Calculated properties

AsBiSeTe$_2$, two-dimensional crystal | r2SCAN meta-GGA | computed E$_g$^dir 1.035 eV
CdZn3S4 (space group P-43m), on the lattice of CdZn3Se4 | r²SCAN0 | computed bandgap 3.41 eV [experiment: Cd0.25Zn0.75S (alloy, P63mc): band gap = 3.2 eV (film, optical absorption)]
monoclinic CdFe$_2$O$_6$Sr$_3$ (space group C2/m), (100) biaxial strain, ε = +1.6% | DFT (PBE) | DOS near E$_F$ (about ±0.4 eV) 0.322 states/eV per atom | spin polarization P close to the Fermi level -54.05 % | max. atomic spin moment m$_s$ 3.027 Bohr magnetons | strain energy per atom 4.351 meV atom⁻¹ | mean in-plane normal stress in the tension-positive convention 3.127 GPa
wurtzite carborundum, (10$\bar{1}$0) biaxial strain, ε = +0.8% | GFN1-xTB (tight binding) | m$_h$* (harmonic average over directions) 1.036 m₀ | strain energy per atom 2.049 meV atom⁻¹ | mean in-plane normal stress in the tension-positive convention 3.597 GPa [experiment: unstrained SiC (6H, P63mc): hole mass = 1 m_e]
cubic strontium nickel tungstate (space group Fm$\bar{3}$m), (111) biaxial strain, ε = -0.8% | DFT (PBEsol) (remark: doubtful) | m$_h$* (harmonic average over directions) 0.688 m₀
tetragonal ordered CuS$_{0.5}$Se$_{0.5}$ (space group P4mm) | r2SCAN meta-GGA | DOS near E$_F$ (about ±0.2 eV) 0.729 states/eV per atom | mean Fermi speed 4.068 10⁵ m/s
orthorhombic Mo$_3$S$_6$Se$_2$Ta (space group Imm2) | r²SCAN+D3(BJ) (remark: doubtful: it includes the strain energy of another functional's geometry) | ΔE$_f$ -1.04 eV/atom
anatase titanium(IV) oxide | DFT (PBEsol) | min. optical phonon freq. at Γ (imag. as negative) 139.6 cm-1 | direction-averaged optical dielectric constant 6.716 | n$_{avg}$ (long-wavelength limit, mean over directions) 2.591 | birefringence Δn (n$_e$ − n$_o$) -0.113 [experiment: electronic permittivity = 6.25 (anatase, at 600 nm), refractive index = 2.5 (anatase, visible light, approximate average value), size of the birefringence = 0.0732 (anatase, at 589 nm, 298 K)]
Al2TeSe (space group P-6m2), +4.5% shear strain between [11-20] and [0001] | HSE06 hybrid DFT | computed bandgap 1.42 eV
rocksalt zinc monoxide | PET-OMat-S (machine-learned potential) | G$_{VRH}$ 56.62 GPa | Hill-averaged Young's modulus 151.9 GPa | elastic stiffness constant C$_{11}$ 250.6 GPa | elastic stiffness constant C$_{12}$ 122.2 GPa | elastic stiffness constant C$_{13}$ 107.5 GPa | elastic stiffness constant C$_{33}$ 265.9 GPa [experiment: ZnO (P63mc): Young's modulus = 125 GPa (polycrystal, 298 K); ZnO (wurtzite, P63mc): shear modulus = 44 GPa (ceramic)]
tetragonal bismuth tetrathiophosphate (space group I$\bar{4}$) | DFT (PBEsol) | mean atomic volume 23.1 Å³ per atom [experiment: BiPS4 (Ibca): volume = 24.13 Å³/atom (diffraction)]
rhombohedral ordered Sc$_{0.875}$Al$_{0.125}$N (space group R$\bar{3}$m) | PET-OMat-S (machine-learned potential) | ΔE$_f$ -1.85 eV/atom
tetragonal Co$_2$NiZn (space group P4/mmm) | DFT (PBE) | net magnetic moment μ 0.90 μB per atom
Cd2PI (space group P3m1) | PBE+D3(BJ) | unit-cell edge length a 4.367 angstrom | lattice constant c 7.571 angstrom | volumetric mass density 5.083 g cm⁻³ | mean distance to the closest neighbouring atom 2.608 angstrom
orthorhombic Co$_3$Pd (space group Cmmm) | RPBE (remark: doubtful: the average over energy may be far from the value at the Fermi level itself, and can even change the other way) | DOS near E$_F$ (about ±0.2 eV) 1.260 states/eV per atom
rhombohedral CHfTi (space group R3m), (0001) biaxial strain, ε = -1% | DFT (PBE) | perpendicular strain ε$_⊥$ along the (0001) normal 0.622 %
HfZr2GeO8 (space group Amm2), at 4.5 GPa | r2SCAN meta-GGA | mean atomic volume 10.7 Å³ per atom
cubic CsN$_6$W$_2$ (space group Fd$\bar{3}$m), constrained to the CsW$_2$O$_6$ lattice | DFT (PBEsol) | mean distance to the closest neighbouring atom 2.085 angstrom | average nearest-neighbor distance at the 2-coordinate N site 1.943 angstrom
SbScSe$_2$Te, two-dimensional crystal | DFT-LDA (remark: without LO-TO splitting) | highest optical phonon frequency at Γ 261 cm-1
Na2TaNbO6 (space group P4/m) | DFT-LDA | computed E$_g$^dir 2.125 eV
MnInGaO4 (space group R3m), on the lattice of CuInGaO4 | DFT (PBE) (remark: doubtful) | DOS near E$_F$ (about ±0.2 eV) 0.118 states/eV per atom | spin polarization P close to the Fermi level 78.90 % | max. atomic spin moment m$_s$ 3.816 Bohr magnetons
BrPW, two-dimensional crystal | HSE06 hybrid DFT (remark: doubtful) | ionisation energy 6.54 eV
orthorhombic plumbous bromide (space group Cmce), (001) biaxial strain, ε = +2% | DFT-LDA | strain energy per atom 2.583 meV atom⁻¹ | mean in-plane normal stress in the tension-positive convention 0.613 GPa
tetragonal AgAl$_3$ (space group P4/mmm) | PET-OMat-S (machine-learned potential) (remark: without LO-TO splitting) | highest optical phonon frequency at Γ 294 cm-1